Simulation summary

According to GGA-PBEsol, ordered Ba0.5Ca0.5HfO3 (Pm, monoclinic) has a ρ of 7.431 g/cm3, an average nearest-neighbour interatomic distance of 2.145 Å, a unit-cell parameter a of 4.163 Å, a b of 5.818 Å, a length of lattice vector c of 5.816 Å and an interaxial angle β in the conventional cell of 90.62 deg.

According to GGA-PBE, 2H-AlP has a ρ of 2.304 g/cm3, an average nearest-neighbour interatomic distance of 2.382 Å, a unit-cell parameter a of 3.888 Å, a length of lattice vector c of 6.382 Å and an avg. NN distance at the P site (4 neighbors) of 2.385 Å. In experiments on AlP (cubic, F-43m), the density is 2.4 g/cm³ (300 K).

According to GGA-PBEsol, Zr2SiN4 (Imma, orthorhombic) has a ρ of 5.409 g/cm3, an average nearest-neighbour interatomic distance of 2.000 Å, a unit-cell parameter a of 5.861 Å, a b of 6.322 Å, a length of lattice vector c of 8.835 Å and an average Zr-site bond length (first coordination sphere) of 2.133 Å.

According to GGA-PBE, TiHI (P63/mmc) has a ρ of 3.916 g/cm3, an average nearest-neighbour interatomic distance of 2.152 Å, a unit-cell parameter a of 4.854 Å, a length of lattice vector c of 7.306 Å and an avg. NN distance at the Ti site (2 neighbors) of 1.827 Å.

According to GGA-PBE, La2PbSiO6 (I4/m) has a ρ of 7.314 g/cm3, an average nearest-neighbour interatomic distance of 1.999 Å, a unit-cell parameter a of 5.798 Å, a length of lattice vector c of 8.228 Å and an avg. NN distance at the Si site (6 neighbors) of 1.818 Å.

At the r²SCAN level, Au4NaSb2 (R-3m, rhombohedral) shows a ρ of 10.96 g/cm3, an average nearest-neighbour interatomic distance of 2.825 Å, a unit-cell parameter a of 4.636 Å, a length of lattice vector c of 25.76 Å and an average Au-site bond length (first coordination sphere) of 3.078 Å.

At the GGA-PBEsol level, CuSn3 (C2/m) shows a ρ of 7.712 g/cm3, an average nearest-neighbour interatomic distance of 2.780 Å, a unit-cell parameter a of 6.749 Å, a b of 3.247 Å, a length of lattice vector c of 8.336 Å and an interaxial angle β in the conventional cell of 98.32 deg.

At the GGA-PBE level, YSc2GaN4 (R-3m) (R-3m order with 20% unlike pairs) shows a ρ of 5.325 g/cm3, an average nearest-neighbour interatomic distance of 2.262 Å, a unit-cell parameter a of 3.248 Å and a length of lattice vector c of 62.36 Å.

According to GGA-PBE, KBS2 (R3m, rhombohedral) has a ρ of 2.320 g/cm3, an average nearest-neighbour interatomic distance of 2.133 Å, a unit-cell parameter a of 3.486 Å, a length of lattice vector c of 23.27 Å and an avg. NN distance at the K site (4 neighbors) of 2.930 Å.

According to GGA-PBE, CuScO2 (P4/mmm) has a ρ of 5.451 g/cm3, an average nearest-neighbour interatomic distance of 2.052 Å, a unit-cell parameter a of 3.868 Å, a length of lattice vector c of 2.861 Å and an avg. NN distance at the Sc site (4 neighbors) of 2.405 Å.

At the PBE+D3(BJ) level, TiBr2 (P-3m1, trigonal) shows a ρ of 5.084 g/cm3, an average nearest-neighbour interatomic distance of 2.612 Å, a unit-cell parameter a of 3.453 Å, a length of lattice vector c of 6.570 Å and an avg. NN distance at the Br site (3 neighbors) of 2.612 Å. When it is measured, the density is 4.66 g/cm³ (CdI2 type, X-ray diffraction) and a = 3.629, c = 6.492 Å (CdI2 type).

At the GGA-PBE level, TiNbHfO6 (Imm2, orthorhombic) shows a ρ of 7.418 g/cm3, an average nearest-neighbour interatomic distance of 2.127 Å, a unit-cell parameter a of 3.539 Å, a b of 4.979 Å, a length of lattice vector c of 10.55 Å and an avg. NN distance at the Nb site (8 neighbors) of 2.144 Å.

At the r²SCAN level, cubic perovskite TiLaO3 shows a ρ of 6.393 g/cm3, an average nearest-neighbour interatomic distance of 2.131 Å, a unit-cell parameter a of 3.936 Å and an avg. NN distance at the La site (3 neighbors) of 2.783 Å. Measurements on it find a = 3.92 Å (diffraction).

According to r²SCAN, YAl3C3 (P63/mmc) has a ρ of 3.913 g/cm3, an average nearest-neighbour interatomic distance of 2.098 Å, a unit-cell parameter a of 3.419 Å, a length of lattice vector c of 17.26 Å and an avg. NN distance at the Y site (6 neighbors) of 2.551 Å.

According to PBE+D3(BJ), CdHgAsF (P-6m2) has a ρ of 7.258 g/cm3, an average nearest-neighbour interatomic distance of 2.573 Å, a unit-cell parameter a of 4.457 Å, a length of lattice vector c of 5.411 Å and an avg. NN distance at the F site (3 neighbors) of 2.573 Å.

According to GGA-PBEsol, BiFe2AsO6 (R3, rhombohedral) (ferromagnetic (10-11) planes stacked antiferromagnetically) has a ρ of 6.697 g/cm3 and an average nearest-neighbour interatomic distance of 1.923 Å.

According to GGA-PBE, rutile SnO2 has a ρ of 6.591 g/cm3, an average nearest-neighbour interatomic distance of 2.094 Å, a unit-cell parameter a of 4.836 Å, a length of lattice vector c of 3.247 Å and an avg. NN distance at the Sn site (6 neighbors) of 2.095 Å. In the lab, it shows a density of 6.95 g/cm³ (cassiterite, single crystal) and a = 4.72, c = 3.16 Å (rutile type).

According to GGA-PBE, In4AsN3 (P-43m, cubic) (uniaxially strained by -0.75% along [001]) has a ρ of 6.343 g/cm3, an average nearest-neighbour interatomic distance of 2.277 Å, a shortest center-to-vertex distance in the As coordination polyhedron of 2.517 Å, a maximum distance from As to its first-shell neighbors of 2.517 Å and a mean transverse strain ε_trans of 0.281 %.

According to GGA-PBE, V2ReRu (Fm-3m) has a ρ of 11.69 g/cm3, an average nearest-neighbour interatomic distance of 2.618 Å, a unit-cell parameter a of 6.046 Å and an avg. NN distance at the V site (8 neighbors) of 2.618 Å.

According to r²SCAN, cubic AlPt3 (-0.8% isotropic strain within the (001) plane) has a ρ of 17.39 g/cm3, an average nearest-neighbour interatomic distance of 2.729 Å, a shortest center-to-vertex distance in the Al coordination polyhedron of 2.729 Å, a maximum distance from Al to its first-shell neighbors of 2.752 Å and a strain perpendicular to the (001) plane of 0.850 %. In experiments on unstrained AlPt3 (phase not stated), the density is 17.453 g/cm³ (X-ray).

According to GGA-PBE, Sb6Al2N7P (Cm) has a ρ of 5.507 g/cm3, an average nearest-neighbour interatomic distance of 2.065 Å, a unit-cell parameter a of 29.20 Å, a b of 3.240 Å, a length of lattice vector c of 5.831 Å and an interaxial angle β in the conventional cell of 92.55 deg.

According to PBE+D3(BJ), SnPbO2 (P2_1/m, monoclinic) has a ρ of 7.854 g/cm3 and an average nearest-neighbour interatomic distance of 2.206 Å.

According to GGA-PBEsol, V3Zr3C4 (P3m1, trigonal) has a ρ of 6.110 g/cm3, an average nearest-neighbour interatomic distance of 2.124 Å, a unit-cell parameter a of 3.140 Å, a length of lattice vector c of 15.10 Å and an average V-site bond length (first coordination sphere) of 2.087 Å.

According to GGA-PBEsol, rock-salt GaAs has a ρ of 6.443 g/cm3, an average nearest-neighbour interatomic distance of 2.651 Å, a unit-cell parameter a of 5.303 Å and an avg. NN distance at the Ga site (6 neighbors) of 2.651 Å. In experiments on GaAs (zincblende, F-43m), the density is 5.32 g/cm³ (300 K).

At the LDA level, Sm2S3 (Pnma) shows a ρ of 6.272 g/cm3, an average nearest-neighbour interatomic distance of 2.751 Å, a unit-cell parameter a of 10.57 Å, a b of 3.904 Å, a length of lattice vector c of 10.19 Å and an average S-site bond length (first coordination sphere) of 2.886 Å. Experiment gives it a density of 5.87 g/cm³ (type A).

According to r²SCAN, NiAs-type CoSb (P6_3/mmc, hexagonal) has a ρ of 9.093 g/cm3, an average nearest-neighbour interatomic distance of 2.567 Å, a unit-cell parameter a of 3.845 Å, a length of lattice vector c of 5.155 Å and an avg. NN distance at the Sb site (6 neighbors) of 2.567 Å. In the lab, it shows a density of 8.8 g/cm³ (hexagonal, 298 K) and a = 3.87, c = 5.19 Å (NiAs type).

At the GGA-PBEsol level, ordered In0.5Ga0.5P (P3m1, trigonal) shows a ρ of 4.510 g/cm3, an average nearest-neighbour interatomic distance of 2.405 Å, a unit-cell parameter a of 3.986 Å, a length of lattice vector c of 6.593 Å and an avg. NN distance at the P site (4 neighbors) of 2.453 Å.

At the GGA-PBEsol level, Al4PtAu (Cccm, orthorhombic) shows a ρ of 8.354 g/cm3, an average nearest-neighbour interatomic distance of 2.638 Å, a unit-cell parameter a of 5.240 Å, a b of 8.710 Å, a length of lattice vector c of 8.710 Å and an avg. NN distance at the Pt site (10 neighbors) of 2.642 Å.

According to GGA-PBEsol, ordered Pd2Si0.5Ge0.5 (P-6m2, hexagonal) has a ρ of 10.23 g/cm3, an average nearest-neighbour interatomic distance of 2.536 Å, a unit-cell parameter a of 4.207 Å, a length of lattice vector c of 5.575 Å and an average Pd-site bond length (first coordination sphere) of 2.733 Å.

According to GGA-PBE, tetragonal ZrSrO3 (I4/mcm, tetragonal) has a ρ of 5.317 g/cm3, an average nearest-neighbour interatomic distance of 2.208 Å, a unit-cell parameter a of 5.809 Å, a length of lattice vector c of 8.396 Å and an avg. NN distance at the Zr site (6 neighbors) of 2.105 Å. Experimentally, it has a density of 5.3 g/cm³ (tetragonal perovskite, 1173 K, theoretical density) and a = 5.85, c = 8.295 Å (tetragonal, high-temperature form, above 900 C).

According to GGA-PBE, MoNbTa (P3m1, trigonal) has a ρ of 11.86 g/cm3, an average nearest-neighbour interatomic distance of 2.780 Å, a unit-cell parameter a of 4.552 Å, a length of lattice vector c of 2.885 Å and an avg. NN distance at the Nb site (8 neighbors) of 2.825 Å.

According to GGA-PBE, Al6C3O2 (R-3m) has a ρ of 2.950 g/cm3, an average nearest-neighbour interatomic distance of 1.970 Å, a unit-cell parameter a of 3.315 Å, a length of lattice vector c of 40.81 Å and an avg. NN distance at the O site (4 neighbors) of 1.997 Å.